Computed values

Formula, Symmetry, System, Functional, Remark, Result, expt.
NaSn2, C2/m, -, r²SCAN, doubtful: it includes the strain energy of another functional's geometry, enthalpy of formation -0.18 eV atom⁻¹, "formation enthalpy -62.75 kJ/mol, or -0.2168 eV/atom (298 K, acid solution calorimetry)"
H8HfV4Zr, I-4, -, optB86b-vdW, -, cell volume per atom 8.2 A^3/atom, -
PdTi2Zn(110) slab, P4mm, slab thickness = 4.5 Å, GGA-PBE, -, surface energy γ 1.54 J/m2, -
PtSn4(001) slab, Ccce, slab thickness = 6.4 Å, GGA-PBE, doubtful, density of electronic states g(E) within roughly 0.2 eV on either side of the Fermi level 0.485 states/eV per atom, -
BaAg2HfO4, C2/m, -, GGA-PBE, -, computed E_gap 1.95 eV, -
gamma-nickel(311) slab, -, slab thickness = 8.3 Å, PET-OMat-S (machine-learned potential), -, surface energy γ 2.46 J/m2, Ni (Fm-3m): mean surface energy 1.82 J/m²
GaSb3Se4Te2, -, 2D form, r²SCAN, doubtful, electron affinity χ 4.64 eV, -
CHfN2Zr2(010) slab, Imm2, slab thickness = 4.6 Å, LDA, -, density of electronic states g(E) within roughly 0.2 eV on either side of the Fermi level 0.412 states/eV per atom, -
AsGaInP(010) slab, Pmc2_1, slab thickness = 7.2 Å, HSE06@PBE, -, ionisation energy 5.24 eV, -
antifluorite sodium telluride, -, -, LDA, -, cell volume per atom 30.0 A^3/atom, volume 32.42 Å³/atom (diffraction)
Al3Zn, Pm-3m, "(111) surface, 7.0 Å film", GGA-PBE, -, WF 4.06 eV, -
B1 barium sulfide(110) slab, -, slab thickness = 11.2 Å, GGA-PBEsol, -, surface energy γ 0.73 J/m2, -
magnesium orthosilicate, Fd-3m, -, MACE-MPA-0 (machine-learned potential), -, isotropic aggregate VP 9.471 km s⁻¹; aggregate shear-wave velocity VS 5.650 km s⁻¹; Debye temperature derived from elastic moduli 871.1 K, "longitudinal speed of sound 9.86 km/s (ringwoodite, 298 K), transverse speed of sound 5.77 km/s (spinel, 298 K, isotropic aggregate (VRH)), Debye temperature 1019 K (spinel, calorimetric, Debye fit to Cp, 350-700 K, differential scanning calorimetry)"
Al7Mg, R-3m, -, MEAM (force field), -, cell volume per atom 17.3 A^3/atom, -
L10 FeNi, -, "Cu substituting for Ni, 12.5% Cu doping", GGA-PBEsol, -, density of electronic states g(E) within roughly 0.4 eV on either side of the Fermi level 0.806 states/eV per atom; spin polarization near EF -34.03 %; total magnetization of the cell 24.85 Bohr magnetons; largest local spin magnetic moment μ_spin 2.540 Bohr magnetons, -
Al6AsP4Sb(010) slab, Cm, slab thickness = 6.0 Å, GGA-PBEsol, -, WF 4.99 eV, -
Cd3SSe2, Cmc2_1, -, GLLB-SC, -, directional harmonic mean hole mass ⟨1/mh*⟩⁻¹ 0.311 m_e, -
O4SiSn, I-4, "Ag substituting for Si, 1/5 substitution", r²SCAN, -, total magnetization of the cell 1 Bohr magnetons; largest local spin magnetic moment μ_spin 0.173 Bohr magnetons, -
Mg2CdZn3O6, R3, -, r²SCAN, -, enthalpy of formation -1.96 eV atom⁻¹, -
AlB4GaN6, Pm, "Si substituting for B (site 1 of 4), 1/8 substitution", r²SCAN, -, total magnetization of the cell 0.999 Bohr magnetons; largest local spin magnetic moment μ_spin 0.077 Bohr magnetons, -
In2GaAlP4, Cm, "(010) surface, 10.0 Å film", HSE06, -, computed E_gap 1.79 eV, "bulk Al0.25Ga0.25In0.5P (alloy, F-43m): band gap 2.25 eV (disordered alloy, at direct-indirect crossover composition)"
Ag5Mg2, C2/m, -, MACE-MPA-0 (machine-learned potential), -, K0 70 GPa, -
wurtzite gallium arsenide(10-10) slab, -, slab thickness = 6.9 Å, GGA-PBEsol, -, surface energy γ 0.57 J/m2, "GaAs (F-43m): surface energy 0.87 J/m² ((110) face, fracture energy, fracture experiments)"
As2In2MoW(100) slab, C2/m, slab thickness = 18.7 Å, GGA-PBE, doubtful: it includes the strain energy of another functional's geometry, surface energy γ 0.13 J/m2, -
zinc-blende SiGe, F-43m, "(110) surface, 21.8 Å film, hydrogen-capped", GGA-PBEsol, -, computed lowest direct bandgap 0.677 eV, -
Zn3S2Se, Imm2, "(010) surface, 17.3 Å film", PBEsol+D3(BJ), doubtful: it includes the strain energy of another functional's geometry, surface energy γ 0.79 J/m2, -
IrPt3Ge2Si2, Pm, -, PET-MAD-S 1.6 (machine-learned potential), -, Hill shear modulus 65.03 GPa; VRH Young's modulus 169.9 GPa, -
GeSn(110) slab, F-43m, 10.8 Å film with H-terminated surfaces, LDA, -, electron affinity χ 3.59 eV, -
HfSi2Ta, R-3m, "neutral Ta-on-Hf antisite defect, supercell size: 28 atoms, reference: pure elements", GGA-PBEsol, -, defect formation enthalpy ΔHf 1.18 eV, -
GaAlNP, R3m, "(11-20) surface, 5.1 Å film", r²SCAN, -, electron affinity χ 4.57 eV, -
RuSiTi(001) slab, Pnma, slab thickness = 10.9 Å, r²SCAN, -, density of electronic states g(E) within roughly 0.2 eV on either side of the Fermi level 0.820 states/eV per atom, -
Ga2AlP2As, P3m1, -, GGA-PBEsol, -, directional harmonic mean hole mass ⟨1/mh*⟩⁻¹ 0.185 m_e; Hill shear modulus 47.35 GPa; VRH Young's modulus 118.7 GPa; C11 152.4 GPa; C12 49.06 GPa, -